DFT results

formula	symmetry	case	method	remark	electron affinity χ [eV]	observed
indium(III) antimonide (InSb)	-	(110) facet, 11.7 Å film	PBE+D3	-	3.79	electron affinity = 4.59 eV (single crystal, (110) face, photoelectric threshold minus gap)
rutile GeO2	P42/mnm	(100) surface, 11.2 Å film	PBE	-	6.45	-
barium disulfide (BaS2)	Cmmm, #65	(100) facet, 8.6 Å film	LAK	-	2.25	-
S3 Se1 W2	P21/m, #11	2D sheet, 2 layers	HSEsol	-	4.01	-
Ga2 Se1 Te1	P-3m1, #164	2D sheet, 3 layers	HSE06@PBE	doubtful	3.87	-
Hg1 Na2 O2	I4/mmm, #139	(110) facet, 9.8 Å film	PBE+D3(BJ)	-	2.88	-
1T-tin(IV) selenide	-	2D sheet, 3 layers	HSE06@PBE	-	5.11	SnSe2 (P-3m1): electron affinity = 5.18 eV (n-type)
Al1 In1 Sb2	P3m1, #156	(11-20) facet, 4.5 Å film	r2SCAN	-	3.70	-
Cd3 S1 Se1 Te1	Imm2, #44	(010) facet, 4.4 Å film	HSE06@PBE	-	3.55	-
Cl2 K1 Tl1	P-3m1, #164	(10-10) facet, 15.0 Å film	LDA	-	2.89	-
Ge1 Si5	P3m1, #156	(11-20) facet, 7.7 Å film, hydrogen-capped	PBEsol	-	3.56	-
O6 Sn1 Sr2 Ti1	I4/m, #87	(100) facet, 11.2 Å film	PBEsol	-	3.56	-
MgO	Fm-3m	(001) surface, 8.4 Å film	HSE03	-	1.50	MgO (Fm-3m): electron affinity = 0.85 eV
cadmium(II) chloride (CdCl2)	R-3m, #166	2D sheet, 3 layers	PBE+D3(BJ)	-	4.31	-
Ba1 S1 Se1	Cc, #9	(010) facet, 9.8 Å film	HSE06@PBE	-	2.79	-
Ge2 S1 Se1	Pmc21, #26	2D sheet, 3 layers	r2SCAN+rVV10	doubtful	3.48	-
Al1 Ga3 N4	Cm, #8	(010) facet, 8.0 Å film	PBE	-	3.93	-
As2 In3 N1	Imm2, #44	(100) facet, 8.1 Å film	PBEsol	-	4.33	-
mercury(II) sulfate (HgSO4)	Pmn21, #31	(100) facet, 6.6 Å film	r2SCAN	-	5.69	-
WSe2	-	sheet	r2SCAN	-	3.48	-
Bi2 S3 Sb2 Te3	Cm, #8	2D sheet, 2 layers	SCAN	-	4.79	-
CuPt-ordered InGaAs2	-	(11-20) facet, 4.2 Å film	PBEsol	-	3.65	-
Bi1 S1 Sb1 Te2	R3m, #160	2D sheet, 1 layer	MS2	doubtful	4.01	-
LaTaO4	Cmc21	(010) surface, 22.5 Å film	vdW-DF-C09	-	2.87	-
lithium nitride hydride (Li4NH)	I41/a, #88	(001) facet, 4.9 Å film	PBEsol	-	1.42	-
3R-molybdenum(IV) selenide	-	2D sheet, 5 layers	LDA	doubtful	4.26	-
HfSiC2	P3m1	(11-20) surface, 6.7 Å film	PBE	-	2.80	-
gamma-aluminium hydride	-	(100) facet, 8.1 Å film	HSE06@PBE	-	2.52	-
Cd1 Na2 Se4 Sn1	C2/m, #12	(010) facet, 6.0 Å film	PBE0@PBE	-	3.24	-
beta-gallia	-	(100) facet, 17.9 Å film	HSE06@PBE	-	4.41	electron affinity = 4 eV (single crystal, (100) face, photoemission spectroscopy)
Hg2MgS2Se	I-4m2	(100) surface, 6.3 Å film	PBEsol	-	4.36	-
K1 Rb1 S3	Cmc21, #36	(100) facet, 14.7 Å film	HSE06@PBE	-	2.87	-